Computed values

Calculations on SrNiTeO6 in P312 with HSE yield a calculated bandgap energy of 3.30 eV.
Calculations on the (10-1) TiV2C3 surface in C2/m with r²SCAN yield a work function φ of 4.03 eV.
With r2SCAN+U, we obtain for a (112)-oriented surface of Ni2O(SO4) in I41/amd a surface energy of 0.85 J/m2.
With diffusion Monte Carlo on cohesion (with LDA's fixed nodes, against r2SCAN), we obtain for NaMgSb in P4/nmm a change in cohesive energy on going from DFT to diffusion QMC of -0.07 eV per atom.
With r²SCAN, we obtain for RhPt5 in C2/m a ρ of 19.75 g/cm3, a decomposition energy ΔEd (compound minus competing phases) of 3 meV per atom, an atomisation energy per atom of 5.65 eV per atom and a density of states at the Fermi level of 1.26 per eV per atom.
With r²SCAN, we obtain for CaPd5As2 in I4/mmm a formation energy of -0.43 eV per atom.
Calculations on ZnBeTe2 in P-4m2 with r²SCAN yield a formation energy of -0.50 eV per atom.
Calculations on the (11-21) Pm2RhSi3 surface in P6/mmm with r²SCAN yield a surface energy of 1.42 J/m2.
With r2SCAN+rVV10, we obtain for Ra3Y4O9 in R32 a bulk modulus B0 of 110 GPa.
With DD-r2SCANH with spin-orbit coupling, we obtain for Al2Se2S in Imm2 a calculated bandgap energy of 3.92 eV.
Calculations on ThMn2Ge2 in I4/mmm with r²SCAN yield a maximum magnetic moment on an individual atom of 3.60 μB, a μ_0M_s of 0.00 T, a magnitude of the spin polarization at the Fermi level of 0.00 % and an energy change from FM to the most stable non-FM ordering of -135 meV per magnetic atom. Experimentally, ThMn2Ge2 (phase not stated) has an ordered moment of 1.8 μB (for Mn, 80 K, approximate, common to the compound series, neutron diffraction).
Calculations on HoTiSi in P4/nmm with r²SCAN yield a ρ of 6.57 g/cm3, a decomposition energy ΔEd (compound minus competing phases) of -36 meV per atom and a density of states at the Fermi level of 0.41 per eV per atom.
With r²SCAN, we obtain for ErCoB in P4/nmm a bulk modulus B0 of 98 GPa.
With the RPA on formation and cohesion (on r2SCAN's orbitals), we obtain for Y2CSe in R-3m a formation energy E_f at the RPA level of -1.46 eV per atom and a cohesive energy in the random-phase approximation of 5.96 eV per atom.
With r²SCAN, we obtain for Zr8Bi in I4/mmm a gravimetric H2 uptake in the first step of 0.54 %.
Calculations on WC-type TaN with r²SCAN yield an elongation at peak tensile stress of 32 % and an ideal tensile strength along the c axis of 120.8 GPa.
Calculations on RbAgTe in P63/mmc with r2SCAN+rVV10 yield a volume of 33.4 Å3/atom.
With r²SCAN, we obtain for the (310) Ti3Zn2O surface in P4132 a work function φ of 3.87 eV.
Calculations on Sr4CoSbO8 in Cmmm (no spin) with r²SCAN yield a formation energy of -2.48 eV per atom.
With r²SCAN, we obtain for LaZrTa3O11 in C2 a volume of 13.4 Å3/atom.
With r²SCAN, we obtain for L10 MnPd a volume of 14.7 Å3/atom. As measured, it has a volume of 14.84 Å³/atom (diffraction).
With r²SCAN, we obtain for NiPd in R-3m a net spin moment of 0.58 μB/atom.
Calculations on the (110) surface of Ba2Ag2O5 in Pna21 with r2SCAN+U+rVV10 (remark: perhaps lowered by a distortion) yield a surface energy of 0.71 J/m2.
With derived from the RPA on formation and cohesion (on r2SCAN's orbitals), we obtain for Hf3SiO8 in P-43m a RPA formation energy per O atom of -5.33 eV.